MnO4Pd [P2_1/c] by HSE06 hybrid DFT => computed VBM–CBM gap 1.52 eV
B2 GaNi by r2SCAN meta-GGA => volume per atom 11.9 Å3/atom [experiment: volume = 12.02 Å³/atom (diffraction)]
Ba3O9SrTa2 (01-12) surface [P-3m1] by r2SCAN meta-GGA => ionisation energy 5.38 eV
Ca3In3Ni2 (20-21) surface [P-62m], spin-unpolarized by r2SCAN meta-GGA => surface energy per unit area 0.78 J m⁻²
In4IrMg [I4/mcm] by RPBE (remark: +3.01 eV on another face) => DFT (RPBE) adsorption energy for C* 3.34 eV
TeZn, neutral Zn vacancy by r2SCAN with the RPA's correction => zinc vacancy energy E_vac with the random-phase approximation (RPA) correction 2.97 eV
S2Sc3 (01-18) surface [R-3m] by r2SCAN+rVV10 => work function Φ 2.96 eV
Ba3Ir2O9Sm [P6_3/mmc], neutral O vacancy by r2SCAN meta-GGA (remark: 4f moments left out) => total magnetic moment change ΔM upon vacancy formation 4.55 Bohr magnetons